Computed values

| Formula | Symmetry | Case | Functional | Result | measured |
|---|---|---|---|---|---|
| chromium mononitride (CrN) | No. 187 | - | PBEsol | unit-cell edge length a 2.649 angstrom; unit-cell edge length c 2.569 angstrom; density 7.022 g/cm^3; mean nearest-neighbour (NN) spacing 1.997 angstrom; smallest interatomic separation 1.997 angstrom | CrN (cubic, Fm-3m): density = 6.14 g/cm³ (theoretical) |
| 3C-silicon carbide | - | - | LDA | ΔHf -0.28 eV atom⁻¹ | formation enthalpy = -73.1 kJ/mol (give or take 0.033, at 298 K) |
| triniobium tin (Nb3Sn) | No. 221 | (111) facet, d_slab = 4.8 Å | PBEsol | mean nearest-neighbour (NN) spacing 2.748 angstrom; z_max − z_min of the slab's atomic positions 3.233 angstrom; smallest interatomic separation 2.661 angstrom | - |
| CHfNTi | No. 119 | V_N⁰ defect (next to 4 Hf and 2 Ti), 32-atom host supercell, chemical potentials taken from the elemental phases | PBEsol | formation enthalpy 3.71 eV | - |
| Y2ScAlO6 | P-6m2 | neutral O vacancy (next to 3 Sc), 30-atom cell, from the pure elements | PBEsol | formation enthalpy 6.35 eV | - |
| CSiV2 | No. 166 | - | PBEsol | average volume per atom 11.3 Å³/atom | - |
| SnF2 | P41212 | (001) surface, 15.0 Å film | PBE0@PBE | calculated minimum direct band gap 5.192 eV | - |
| W2MoSi6 | C222 | neutral Si vacancy (next to 3 Mo, 5 Si and 2 W), 36-atom cell | r2SCAN | mean outward relaxation of the nearest neighbours around the defect -0.052 angstrom; max. displacement of host atoms 0.171 angstrom | - |